Formula & Space group & System & Theory & Remark & Result & measured \\
\hline
YCo4Ga & F-43m & -2% uniaxial strain along [001] & GGA-PBEsol & - & lowest Γ-point phonon frequency excluding acoustic modes (imaginary reported as negative) 107.1 cm-1 & - \\
Cu2 O5 Zn3 & #160 & - & MS-B86bl & - & average DOS within approximately ±0.2 eV of the Fermi level 0.541 states/eV per atom & - \\
Hg1 Si1 Sr1 & #194 & +2.4% [0001] uniaxial strain & GGA-PBEsol & doubtful: the k-mesh, or the interpolation on it, may be too coarse; without LO-TO splitting & top zone-centre optical mode 268 cm-1 & - \\
Hf3MnP4 & P3m1 & - & r2SCAN meta-GGA & without LO-TO splitting & top zone-centre optical mode 427 cm-1 & - \\
O6 V2 Zn1 & #5 & under biaxial strain of +0.75% in the (100) plane & HSE06 hybrid DFT & - & calculated energy band gap 4.1 eV & unstrained O6 V2 Zn1 (C2/m): band gap = 2.09 eV (powder, diffuse reflectance) \\
NiAs-type AlAs & #194 & uniaxial strain ∥ [0001]: +2%, transverse dimensions constant & r2SCAN meta-GGA & - & lowest Γ-point phonon frequency excluding acoustic modes (imaginary reported as negative) 146.0 cm-1 & - \\
Ti2HfMoC4 & P2/m & - & PET-MAD-S 1.6 (machine-learned potential) & - & bulk modulus K 257 GPa & - \\
In2 S3 & #12 & under biaxial strain of +1% in the (001) plane & CAM-B3LYP+SOC & - & calculated energy band gap 4.3 eV & unstrained In2 S3 (beta, tetragonal, I41/amd): band gap = 2.0 eV (single crystal, optical absorption) \\
Ca5Pd & P-62m & - & HSE06 hybrid DFT & - & average DOS within approximately ±0.2 eV of the Fermi level 0.609 states/eV per atom & - \\
Ca1 Ge4 Sr3 & #8 & - & r2SCAN meta-GGA & - & mean atomic volume 28 Å³/atom & - \\
Lu1 S4 Ta1 & #15 & +0.5% [001] uniaxial strain & r2SCAN meta-GGA & - & E$_{strain}$ 0.220 meV/atom; σ (uniaxial, tension positive) 0.672 GPa & - \\
Pb3 S2 Se1 & #164 & - & DFT-LDA & - & formation energy per atom -0.7 eV atom⁻¹ & - \\
1T-PtS$_2$ & - & - & rev-vdW-DF2 & - & mean atomic volume 19 Å³/atom & volume = 18.26 Å³/atom (diffraction) \\
Sc1 Si2 & #63 & - & r2SCAN meta-GGA & - & average DOS within approximately ±0.2 eV of the Fermi level 0.356 states/eV per atom & - \\
Ir1 V1 & #221 & - & GGA-PBEsol & - & net spin moment 0.8 μB per atom & - \\
Ge5 Se5 Sn1 Te1 & #156 & - & PET-OMAD-S (machine-learned potential) & - & lowest Γ-point phonon frequency excluding acoustic modes (imaginary reported as negative) 33.49 cm-1 & - \\
InGa4P5 & Imm2 & - & PET-OMat-S (machine-learned potential) & - & lowest Γ-point phonon frequency excluding acoustic modes (imaginary reported as negative) 63.95 cm-1; directionally averaged lattice thermal conductivity κ$_L$ at room temperature 38.46 W/m-K; direction-averaged lattice contribution to the thermal conductivity at room temperature with every element isotopically pure 40.00 W/m-K & - \\
Bi1 O12 Y6 & #148 & - & vdW-DF3-opt1 & - & mean atomic volume 14 Å³/atom & - \\
SbGaTe3 & P21/m & - & DFT-LDA & - & mean atomic volume 30 Å³/atom & - \\
hexagonal Ga$_2$S$_3$ & - & under biaxial strain of -1% in the (11$\bar{2}$0) plane & PET-OMat-S (machine-learned potential) & - & mean atomic volume 23 Å³/atom & unstrained Ga2S3 (Cc): volume = 21.34 Å³/atom (294 K, diffraction) \\
Ge1 Pt1 Zr1 & #216 & P = 6 GPa & DD-r2SCANH & - & calculated energy band gap 1.7 eV & - \\
Br1 Ga1 S1 & #31 & - & DFT-LDA & doubtful & direction-averaged hole mass m$_h$ (harmonic mean) 1.049 m₀ & - \\
As2 Sc3 & #166 & - & PET-OMat-S (machine-learned potential) & - & mean atomic volume 23 Å³/atom & As2 Sc3 (Pnma): volume = 20.49 Å³/atom (diffraction) \\
Cd1 Mg3 Te4 & #160 & - & r2SCAN meta-GGA & - & total (electronic + ionic) dielectric constant 8 & - \\
La2PtPdP2 & P-6m2 & - & GGA-PBEsol & - & formation energy per atom -1.4 eV atom⁻¹ & - \\
BiCuO4 & Cmmm & - & HISS & doubtful: it relaxed to a cell whose proportions differ from the given one's by over 8% & mean atomic volume 11 Å³/atom & - \\
Ag1 Be2 Ga1 Se4 & #121 & - & r2SCAN meta-GGA & - & effective mass of electrons 0.20 m₀ & - \\
K3P & P63/mmc & +1.2% biaxial strain in the (0001) plane & GGA-PBEsol & without LO-TO splitting & top zone-centre optical mode 174 cm-1 & - \\
P1 S4 Sc4 & #87 & - & GGA-PBEsol & - & lowest Γ-point phonon frequency excluding acoustic modes (imaginary reported as negative) 136.6 cm-1; ab-plane electron-phonon resistivity at room temperature 28.52 μΩ-cm; c-axis resistivity due to electron-phonon scattering at room temperature 28.38 μΩ-cm; EPC constant λ 0.236; average distance an electron travels between collisions at room temperature 9.964 nm & - \\
TlCuSe & P4/nmm & - & rVV10 & without LO-TO splitting & top zone-centre optical mode 150 cm-1 & - \\
perovskite KZnF$_3$ & - & - & DFT-LDA & - & mean atomic volume 13 Å³/atom & volume = 13.29 Å³/atom (diffraction) \\
Cu2 Si2 Sr1 & #69 & - & GGA-PBEsol & - & θ$_D$^el 437.5 K & - \\